Calculated properties

Formula  Symmetry  Theory  Volume per atom [Å³/atom]  lab value
ordered PdNiSn0.25Ge0.75  Fmm2, No. 42  MACE-MPA-0 (machine-learned potential)  14.6  -
Co8Cu  I4/mmm  r²SCAN  10.9  -
SrAgO2 (strontium silver oxide)  P4/mmm, No. 123  r²SCAN  14.8  -
LaGd2Al3F18  Immm  PBEsol  16.7  -
Y2GaAu  Amm2  PBEsol  23.0  -
Pd2Ge3  Pnma  PET-OMat-S (machine-learned potential)  17.8  -
CaCrNiP2 (calcium chromium nickel phosphide)  F222, No. 22  MACE-MPA-0 (machine-learned potential)  15.6  -
YLuCu2C2  Fmmm  r²SCAN  15.3  -
HfUN2  P4/mmm  MS-B86bl  12.7  -
tellurium  Pm-3m, No. 221  PBEsol  31.3  Te (P3121): volume 33.94 Å³/atom (diffraction)
Ba3AlO (barium aluminum oxide)  Pm-3m, No. 221  PBEsol+D3  31.2  -
ordered Ga2Se0.5S1.5Te  Cm, No. 8  HSE06  27.0  -
arsenic trioxide  C2, No. 5  PET-MAD-S 1.6+D3(BJ) (machine-learned potential)  16.7  As2O3 (P21/c): volume 16.34 Å³/atom (298 K, diffraction)
intermetallic AuZn4Ga  P4/mmm, No. 123  PET-OMat-S (machine-learned potential)  16.2  -
titanium orthosilicate  P6_3mc, No. 186  MACE-MPA-0 (machine-learned potential)  20.8  -
CsSnS3  P-1  HSE06  33.2  -
ThCs2I4Br2  I4/mmm, No. 139  PBEsol  44.1  -
Ga5AsNSb3  Cm, No. 8  SevenNet-0 (machine-learned potential)  24.6  -
NiSr2SbO6  Fm-3m, No. 225  PET-OMAD-S (machine-learned potential)  12.0  -
intermetallic Sr6CuAg5Zn6  P-62m, No. 189  r²SCAN+D3(BJ)  23.6  -
intermetallic Pd20AgAu3  I4/mmm, No. 139  PET-OMat-S (machine-learned potential)  15.7  -
Mg6STe3Se2  C2/m, No. 12  HSE06  22.7  -
Ti4SbN2S  P-6m2, No. 187  r²SCAN  13.3  -
Au4Al3  Fmmm  PBEsol  16.2  -